Task: estimate the DFT (r2SCAN) result for InPS4 (I-4).
Answer: theoretical band gap 2.9 eV
In experiments on it, the band gap is 3.44 eV.

Task: estimate the r²SCAN+U result for delafossite CuRhO2 (R-3m, no. 166).
Answer: total magnetic moment per atom 0.0 Bohr magnetons per atom

Q: What does DFT (r2SCAN) give for a SrSi4O9(10-10) slab (P321, no. 150)?
A: The specific surface energy is 1.4 J m-2.

Task: estimate the DFT (r2SCAN) result for K2Ga4O7 (P-31m).
Answer: formation enthalpy -2.1 eV per atom

Q: What does DFT (r2SCAN) give for Sc2Mn3Ir (C2/m)?
A: The formation enthalpy is -0.5 eV per atom.

Q: What does DFT (r2SCAN) give for a neutral La vacancy in LaPdIn (P-62m) (La-rich)?
A: The defect formation enthalpy ΔHf is 3.3 eV.

Task: estimate the r²SCAN, at 300 K with vibrations result for nickel palladium telluride (NiPdTe) (Pnma, no. 62).
Answer: equilibrium volume at 300 K (r2SCAN + phonons) 16.89 Å³ per atom

Task: estimate the the study of adsorption in HSE06 (starting from r²SCAN+rVV10's structures) result for the (010) face of cesium zinc selenide (Cs2ZnSe2) (Ibam, no. 72).
Answer: hybrid-DFT (HSE06) adsorption energy for *H 1.83 eV

Q: What does HSE06+D3 give for gallium tin telluride (Ga2SnTe) (I-42d, no. 122)?
A: The volume is 29 Å³ per atom.

Task: estimate the r²SCAN, of the electrons alone, at long wavelengths result for Y2O2(O2) (C2/m, no. 12).
Answer: birefringence Δn 0.144 and n 1.970

Q: What does DFT (PBEsol) give for Sc2BiSe (R-3m)?
A: The formation enthalpy is -1.2 eV per atom.

Task: estimate the DFT (r2SCAN) result for interstitial C in HfZr5C4 (C2/m).
Answer: E_bind (single C interstitial) 2.56 eV, lattice volume expansion due to a single carbon interstitial 1.4 Å3 and change in the cell's net magnetic moment due to a single carbon interstitial 0.00 μB

Q: What does the study of adsorption in HSE06+D4 (starting from r²SCAN's structures) give for the (100) face of yttrium molybdenum oxide (Y2Mo4O15) (P21/c, no. 14)?
A: The ΔE_H* (HSE06+D4) is -0.20 eV.

Task: estimate the DFT (r2SCAN) result for the (121) face of zirconium chromium silicide (Zr2Cr4Si5) (Ibam, no. 72).
Answer: work function φ 3.7 eV

Task: estimate the a hydrogen-like model (on r²SCAN+rVV10's band mass) result for interstitial Zn in HgCdTeS (R3m) (remark: a hydrogen-like estimate).
Answer: position of the defect's donor level below E_CBM 0.01 eV and depth ΔE of the deepest defect level from the closer of Ec and Ev 0.03 eV

Task: estimate the r²SCAN, against HSE06's band edges result for germanium at the arsenic position in BeCdSi2As4 (I-4, no. 82).
Answer: depth ΔE of the deepest defect level from the closer of Ec and Ev 0.60 eV and EA − EV for Ge 0.60 eV